With r2SCAN+rVV10, we obtain for GaSiAsS (space group P3m1) a largest phonon frequency in the Brillouin zone of 459 cm-1, a ⟨ω<sub>ph</sub>⟩ of 237 cm-1, a Debye temp. (from avg. phonon frequency) of 455 K, a max. phononic bandgap width of 68 cm-1, a vibrational energy at 0 K of 44.1 meV atom⁻¹ and a specific heat at constant volume at 298 K of 0.428 J/(g K).
Calculations on MgCd4O5 (space group I-4) with r2SCAN yield a largest phonon frequency in the Brillouin zone of 556 cm-1, a highest zone-centre LO frequency of 554 cm-1, a ⟨ω<sub>ph</sub>⟩ of 285 cm-1, a Debye temp. (from avg. phonon frequency) of 547 K, a max. phononic bandgap width of 85 cm-1 and a vibrational energy at 0 K of 53.1 meV atom⁻¹.
Calculations on LiYS<sub>2</sub> (space group R-3m) with r2SCAN yield a largest phonon frequency in the Brillouin zone of 361 cm-1, a highest zone-centre LO frequency of 361 cm-1, a ⟨ω<sub>ph</sub>⟩ of 197 cm-1, a Debye temp. (from avg. phonon frequency) of 379 K, a max. phononic bandgap width of 0 cm-1 and a vibrational energy at 0 K of 36.7 meV atom⁻¹.
Calculations on ZrIrSb (space group F-43m) with r2SCAN yield a largest phonon frequency in the Brillouin zone of 241 cm-1, a highest zone-centre LO frequency of 225 cm-1, a ⟨ω<sub>ph</sub>⟩ of 159 cm-1, a Debye temp. (from avg. phonon frequency) of 305 K, a max. phononic bandgap width of 12 cm-1 and a vibrational energy at 0 K of 29.5 meV atom⁻¹. In the lab, ZrIrSb (F-43m) shows a Debye temperature of 297 K (polycrystal, 97% dense, from elastic constants, from ultrasonic sound speeds).
With r2SCAN, we obtain for BaGd<sub>2</sub>PdO<sub>5</sub> (space group P4/mbm) a largest phonon frequency in the Brillouin zone of 697 cm-1, a ⟨ω<sub>ph</sub>⟩ of 271 cm-1, a Debye temp. (from avg. phonon frequency) of 520 K, a max. phononic bandgap width of 121 cm-1, a vibrational energy at 0 K of 50.4 meV atom⁻¹ and a specific heat at constant volume at 298 K of 0.296 J/(g K).
With r2SCAN, we obtain for Cu2ScGaO4 (space group P-3m1) a largest phonon frequency in the Brillouin zone of 764 cm-1, a highest zone-centre LO frequency of 762 cm-1, a ⟨ω<sub>ph</sub>⟩ of 339 cm-1, a Debye temp. (from avg. phonon frequency) of 651 K, a max. phononic bandgap width of 36 cm-1 and a vibrational energy at 0 K of 63.1 meV atom⁻¹.
With r2SCAN, we obtain for Hf<sub>2</sub>Ag (space group I4/mmm) a largest phonon frequency in the Brillouin zone of 166 cm-1, a ⟨ω<sub>ph</sub>⟩ of 112 cm-1, a Debye temp. (from avg. phonon frequency) of 214 K, a max. phononic bandgap width of 0 cm-1, a vibrational energy at 0 K of 20.8 meV atom⁻¹ and a specific heat at constant volume at 298 K of 0.157 J/(g K).
With r2SCAN+U+rVV10, we obtain for Sr<sub>4</sub>Mn<sub>3</sub>O<sub>8</sub>Cl<sub>2</sub> (space group I4/mmm) a largest phonon frequency in the Brillouin zone of 744 cm-1, a highest zone-centre LO frequency of 680 cm-1, a ⟨ω<sub>ph</sub>⟩ of 291 cm-1, a Debye temp. (from avg. phonon frequency) of 558 K, a max. phononic bandgap width of 0 cm-1 and a vibrational energy at 0 K of 54.1 meV atom⁻¹.
With r2SCAN, we obtain for Sr<sub>4</sub>CaF<sub>10</sub> (space group I4/m) a largest phonon frequency in the Brillouin zone of 405 cm-1, a highest zone-centre LO frequency of 405 cm-1, a ⟨ω<sub>ph</sub>⟩ of 224 cm-1, a Debye temp. (from avg. phonon frequency) of 429 K, a max. phononic bandgap width of 0 cm-1 and a vibrational energy at 0 K of 41.6 meV atom⁻¹.
Calculations on MnAl2Te4 (space group I-4) with r2SCAN+rVV10 yield a largest phonon frequency in the Brillouin zone of 340 cm-1, a highest zone-centre LO frequency of 334 cm-1, a ⟨ω<sub>ph</sub>⟩ of 160 cm-1, a Debye temp. (from avg. phonon frequency) of 307 K, a max. phononic bandgap width of 68 cm-1 and a vibrational energy at 0 K of 29.7 meV atom⁻¹.
With r2SCAN, we obtain for Pt<sub>5</sub>AgSi (space group P4/mmm) a largest phonon frequency in the Brillouin zone of 377 cm-1, a ⟨ω<sub>ph</sub>⟩ of 142 cm-1, a Debye temp. (from avg. phonon frequency) of 273 K, a max. phononic bandgap width of 121 cm-1, a vibrational energy at 0 K of 26.5 meV atom⁻¹ and a specific heat at constant volume at 298 K of 0.149 J/(g K).
Calculations on Ca<sub>2</sub>MgPd<sub>2</sub> (space group Immm) with r2SCAN yield a largest phonon frequency in the Brillouin zone of 291 cm-1, a ⟨ω<sub>ph</sub>⟩ of 144 cm-1, a Debye temp. (from avg. phonon frequency) of 277 K, a max. phononic bandgap width of 20 cm-1, a vibrational energy at 0 K of 26.8 meV atom⁻¹ and a specific heat at constant volume at 298 K of 0.375 J/(g K).
With r2SCAN, we obtain for PrOs<sub>2</sub>B<sub>2</sub> (space group Fddd) a largest phonon frequency in the Brillouin zone of 786 cm-1, a ⟨ω<sub>ph</sub>⟩ of 298 cm-1, a Debye temp. (from avg. phonon frequency) of 572 K, a max. phononic bandgap width of 139 cm-1, a vibrational energy at 0 K of 55.5 meV atom⁻¹ and a specific heat at constant volume at 298 K of 0.186 J/(g K).
With r2SCAN+rVV10, we obtain for Cu<sub>2</sub>HgGeTe<sub>2</sub>Se<sub>2</sub> (space group C2) (remark: may be too low, without LO-TO splitting) a largest phonon frequency in the Brillouin zone of 258 cm-1.
Calculations on bismuth sulfide (space group R-3c) with r2SCAN+rVV10 yield a largest phonon frequency in the Brillouin zone of 296 cm-1, a ⟨ω<sub>ph</sub>⟩ of 140 cm-1, a Debye temp. (from avg. phonon frequency) of 268 K, a max. phononic bandgap width of 0 cm-1, a vibrational energy at 0 K of 26.0 meV atom⁻¹ and a specific heat at constant volume at 298 K of 0.231 J/(g K).
With r2SCAN, we obtain for ScPt2Si (space group Cmcm) a largest phonon frequency in the Brillouin zone of 403 cm-1, a ⟨ω<sub>ph</sub>⟩ of 187 cm-1, a Debye temp. (from avg. phonon frequency) of 359 K, a max. phononic bandgap width of 64 cm-1, a vibrational energy at 0 K of 34.8 meV atom⁻¹ and a specific heat at constant volume at 298 K of 0.198 J/(g K).